First-principles data

Within GGA-PBEsol, YLaSe4 in No. 12 is found to have a calculated band gap Eg of 1.37 eV. KSeAsS in Cc was studied in GW (G0W0 from r2SCAN), where its calculated band gap Eg equals 2.80 eV. Ca3Mn2O5 in Immm was studied in HSE, where its atomic volume equals 12.5 Å^3/atom. KCsAs2O4 in No. 5 was studied in r²SCAN, where its calculated band gap Eg equals 3.14 eV. Within r²SCAN, Hf6N2O in No. 162 is found to have a phonon contribution to the basal-plane electrical resistivity at 300 K of 59.39 μΩ-cm, a ρc (phonon-limited, 300 K) of 29.53 μΩ-cm, an electron-phonon coupling constant λ of 0.393 and a mean free path of electrons at 300 K of 4.652 nm. NbGa in Cmcm was studied in GGA-PBEsol, where its atomic volume equals 16.2 Å^3/atom. Within Stillinger-Weber (force field), Zn3HgS2Se2 in No. 156 (remark: without LO-TO splitting) is found to have an ω_max(Γ) of 450 cm^-1. Ag3AsO4 in No. 218 (+2% biaxial strain parallel to (001)) was studied in SCAN, where its density of electronic states g(E) within roughly 0.4 eV on either side of the Fermi level equals 0.262 states/eV per atom. Within PET-OMAD-S (machine-learned potential), BiYK2S4 in No. 10 (uniaxial strain ε = +0.75% along [100]) is found to have an energy relative to the unstrained structure of 0.313 meV atom⁻¹ and a uniaxial stress (tension positive) of 0.522 GPa. Within PBEsol+SOC, InSc3N4 in No. 65 is found to have a calculated direct gap Eg,dir of 0.716 eV. BiTl2OF5 in No. 107 was studied in SevenNet-0 (machine-learned potential), where its formation energy from the elements equals -1.67 eV/atom. Si6CSn2Ge3 in No. 5 (+1.6% biaxial strain parallel to (001)) was studied in GGA-PBEsol, where its atomic volume equals 20.9 Å^3/atom. Within r²SCAN, BiAgS2 in No. 115 is found to have an atomic volume of 28.0 Å^3/atom. Measurements on BiAgS2 (P-3m1) find a volume of 22.79 Å³/atom (diffraction). Pb2Cd2AsP2Sb in No. 5 was studied in GGA-PBEsol, where its softest optical mode frequency at q = 0 (negative if unstable) equals 36.54 cm^-1. Al5Ga2Sb7 in No. 160 was studied in r²SCAN, where its atomic volume equals 29.3 Å^3/atom. Within CHGNet 0.3.0 (machine-learned potential), ZnSn2N in No. 194 is found to have an atomic volume of 18.4 Å^3/atom.